Within PBE+SOC, face-centered cubic palladium is found to have a density of states within about 0.2 eV of the Fermi level of 2.063 states/eV per atom and a mean Fermi velocity of 2.882 10⁵ m/s.

TiSi (Cmmm) was studied in revPBE, where its density of states within about 0.2 eV of the Fermi level equals 0.591 states/eV per atom.

Within LDA, β-cobalt metal is found to have a density of states within about 0.2 eV of the Fermi level of 1.101 states/eV per atom, a mean Fermi velocity of 3.855 10⁵ m/s, a spin polarisation near the Fermi level of -72.50 % and a largest spin moment on one atom of 1.650 μB. Experimentally, Co (cubic close-packed (fcc), nanocrystalline, Fm-3m) has an ordered moment of 1.8 μB (film, 21.6 nm, for Co, 300 K, SQUID magnetometry).

Hg2Na2CTe (P-6m2) (at the lattice parameters of Na2Hg2CSe) was studied in LDA (remark: doubtful), where its density of states within about 0.2 eV of the Fermi level equals 0.223 states/eV per atom.